With HSE06, we obtain for ScInO3 [R3c] a theoretical band-gap energy of 4.6 eV. With GGA-PBEsol, we obtain for beta-manganese(IV) oxide a DOS within ~0.4 eV of EF of 0.277 states/eV per atom and a largest on-site spin moment of 2.425 Bohr magnetons. In experiments on it, the ordered moment is 2.34 μB (for Mn). Calculations on B1 lead monoselenide with PBE0 yield a theoretical band-gap energy of 1.3 eV. Experimentally, PbSe (Fm-3m) has a band gap of 0.27 eV (powder, diffuse reflectance). With rVV10, we obtain for a neutral Te vacancy defect (site 2 of 2) in WMo₃Se₆Te₂ [P3m1] (36-atom supercell) a theoretical widest band gap in the vicinity of the Fermi level of 0.238 eV and a theoretical highest occupied to lowest unoccupied eigenvalue gap of 0.070 eV. With r²SCAN+D3(BJ), we obtain for chalcopyrite cadmium tin diphosphide [I4̄2d] an elastic tensor component C33 of 92.80 GPa, an elastic tensor component C44 of 43.46 GPa, a ν_VRH of 0.298, a polycrystalline longitudinal sound velocity of 4.763 km s⁻¹, a polycrystalline shear wave velocity of 2.556 km s⁻¹ and a Debye characteristic temperature from elastic data of 290.1 K. Experiment gives it a Debye temperature of 264 K (chalcopyrite). Calculations on a (0001) film of K (about 8 Å thick) with GGA-PBEsol yield a theoretical band-gap energy of 0.0 eV. Calculations on Mn₂FeCo [P4mm] with MEAM (force field) yield an elastic tensor component C44 of 100.6 GPa and a ν_VRH of 0.363. With GGA-PBEsol, we obtain for a Sb substitutional on S (site 4 of 4) in Sn₄S₅TeSe₂ [Cm] (substituted fraction x = 1/10) a DOS within ~0.4 eV of EF of 0.226 states/eV per atom. With WC, we obtain for the WGeSi (1 0 0) surface [Cmcm] (9.2 Å thick) (remark: doubtful: it includes the strain energy of another functional's geometry) a γ_surf of 2.1 J/m2. With GGA-PBE, we obtain for a (1 1 0) slab of InBi (indium monobismuthide) [F4̄3m] (4.8 Å thick) an electron affinity (EA) of 3.7 eV. With r²SCAN, we obtain for a neutral B vacancy in a sheet of BAs (32-atom cell) a net magnetic moment of the simulation cell (spin only) of 3 Bohr magnetons and a largest on-site spin moment of 0.292 Bohr magnetons. With GGA-PBE, we obtain for the hexagonal gallium monophosphide (112̄0) surface (7.6 Å thick) an electron affinity (EA) of 3.8 eV. In the lab, GaP (F-43m) shows an electron affinity of 4 eV (300 K). Calculations on Al₃InP₂Sb₂ [Fmm2] with PET-MAD-S 1.6 (machine-learned potential) yield an enthalpy of formation of -0.4 eV/atom. With GGA-PBE, we obtain for NaSb [P2₁/c] a min. internuclear distance of 2.893 angstrom. Calculations on MgZn3Si4O12 [C2] with PBE+D3(BJ) (remark: doubtful: it includes the strain energy of another functional's geometry) yield an enthalpy of formation of -2.2 eV/atom. With GGA-PBE, we obtain for HfZrO4 [P21] a length of lattice vector a of 5.079 angstrom, a unit-cell parameter b of 5.108 angstrom, a unit cell dimension c of 5.297 angstrom, a crystal density of 8.065 g/cm^3, a ⟨dNN⟩ of 2.077 angstrom and an angle β between the conventional lattice vectors a and c of 90.06 deg.